Calculated properties

formula  space group  case  theory  volume per atom [Å³/atom]  lab value
TaNb2N3  Cmmm, No. 65  -  GGA-PBEsol  10.5  -
MgTaNbO6  P-421m  +1.5% biaxial strain in the (100) plane  GGA-PBEsol  11.5  -
Ru2Co2Cu3Al7  P4mm  at 3 GPa  PET-OMat-S (machine-learned potential)  12.7  -
CdHgH2F2  Cmmm, No. 65  -  PBE+D3(BJ)  14.4  -
rhombohedral BiFeO3  -  under 5 GPa pressure  GGA-PBE  12.2  BiFeO3 (R3c) at ambient pressure: volume = 12.46 Å³/atom (298 K, diffraction)
AgInSn  F-43m, No. 216  -  GGA-PBEsol  25.5  -
PtCuAl2  P2/m, No. 10  (001) biaxial strain, ε = -1.5%  LDA  13.4  -
LaTaO4  Cmc21, No. 36  (001) biaxial strain, ε = +1.2%  WC  13.6  unstrained LaTaO4 (Cmc21): volume = 13.70 Å³/atom (diffraction)
HfZn2Ge  P4/mmm  -  GGA-PBEsol  15.8  -
ordered W0.25Mo0.75N  C2/m, No. 12  -3% uniaxial strain parallel to [010]  GGA-PBEsol  9.7  -
RbAuSe  Cmcm, No. 63  -  PW91  35.3  volume = 31.76 Å³/atom (diffraction)
FeNiCl4  Cmmm  -  GGA-PBE  20.1  -